DFT results

## Sr2GaNbO6 (space group P4/mmm, No. 123), shear strain of +1.2% between the [100] and [001] directions
HSE06@PBE results
calculated lowest direct bandgap: 3.461 eV
experiment: unstrained Sr2GaNbO6 (I4/m): band gap = 3.8 eV (powder, diffuse reflectance)

## ordered Cd0.2Mg0.8S (space group R3m, No. 160)
PW91 results
average electron effective mass: 0.24 m0

## GeSi2N4 (space group Pm, No. 6), under an applied pressure of 10 GPa
DFT (PBE) results
V/N: 10.8 A^3/atom

## Mn (space group Im-3m, No. 229)
DFT (PBEsol) results
bulk modulus B0: 308 GPa
experiment: Mn (I-43m): bulk modulus = 124 GPa (compressibility)

## Ga4NSb3 (space group P-43m)
DFT (PBEsol) results
calculated bandgap: 0.00 eV

## GdLuO3 (space group P3m1, No. 156)
DFT (PBE) results
c33: 172.1 GPa
c44: 74.86 GPa
maximum local spin moment: 6.767 μB
Hill-averaged Poisson ratio: 0.384
longitudinal sound velocity vl (polycrystalline): 4.511 km s⁻¹
polycrystalline transverse sound velocity: 1.958 km s⁻¹

## Ag2TaNbO6 (space group R-3, No. 148)
mBJ results
remark: doubtful
hole effective mass mh* harmonically averaged over directions: 2.058 m0

## delta-MoN (space group P63mc), +0.5% uniaxial strain along [0001]
DFT (PBE) results
V/N: 10.1 A^3/atom
experiment: unstrained MoN (P63mc): volume = 10.01 Å³/atom (diffraction)

## wurtzite InP (space group P63mc)
GFN1-xTB (tight binding) results
Voigt–Reuss–Hill shear modulus: 25.59 GPa
E_VRH: 68.18 GPa
energy relative to zinc blende: 12.57 meV/atom
experiment: InP (F-43m): shear modulus = 34.3 GPa (isotropic average of measured elastic constants); InP (zincblende, F-43m): Young's modulus = 93.8 GPa (isotropic polycrystal average)

## YPd2Si2 (space group I4/mmm, No. 139)
DFT (PBE) results
V/N: 17.3 A^3/atom

## PrOBr (space group P4/nmm), on the lattice of PrOCl
DFT (PBE) results
mean nearest-neighbor separation: 2.613 Å
mean distance between the bromine site and the 18 closest atoms: 3.466 Å

## Cs2InScBrCl5 (space group I4mm)
PET-OMat-S (machine-learned potential) results
V/N: 35.6 A^3/atom

## ordered Hf0.6Zr0.4N (space group Immm, No. 71)
r2SCAN meta-GGA results
longest N bond length in the first coordination shell: 2.313 Å

## Co3Pd (space group C2/m), spins ferromagnetic
DFT (PBEsol) results
unit cell dimension a: 8.382 Å
lattice parameter b: 2.567 Å
c-axis length: 4.404 Å
ρ: 10.12 g/cm3
mean nearest-neighbor separation: 2.457 Å
β (conventional cell): 101.2 degrees

## ZnAl2S4, 2D sheet
HSE06@PBE results
calculated bandgap: 2.63 eV

## Fe3Co2Pd (space group P4/mmm, No. 123)
DFT (PBEsol) results
net spin moment: 2.02 μB per atom

## cubic BaZrO3
DFT (PBE) results
static dielectric constant: 66.7
experiment: static permittivity = 36 (cubic perovskite, ceramic, 300 K, dielectric spectroscopy)

## B1 CeN
PBE+D3 results
V/N: 15.8 A^3/atom
experiment: volume = 15.73 Å³/atom (diffraction)

## ordered Sn0.625Si0.375 (space group P-43m, No. 215)
HSE06 hybrid DFT results
calculated lowest direct bandgap: 0.412 eV

## CoNi3Si8 (space group Cmmm, No. 65), uniaxial [010] strain of +1.5%
PET-MAD-S 1.6 (machine-learned potential) results
strain energy: 1.532 meV/atom
uniaxial stress σ (positive in tension): 2.576 GPa

## In3ScO6 (space group R3, No. 146)
MACE-MPA-0+D3(BJ) (machine-learned potential) results
V/N: 12.7 A^3/atom

## LaFeO3 (space group Pm-3m, No. 221)
r2SCAN meta-GGA results
remark: doubtful
V/N: 11.7 A^3/atom
experiment: LaFeO3 (Pnma): volume = 12.11 Å³/atom (diffraction)

## Cd2TiSnO6 (space group R3, No. 146), biaxially strained by -1% in the (0001) plane
PET-OMAD-S (machine-learned potential) results
V/N: 12.3 A^3/atom

## TaSe2 (space group P63/mmc)
PBE+D3(BJ) results
remark: without LO-TO splitting
highest optical phonon frequency at Γ: 264 cm^-1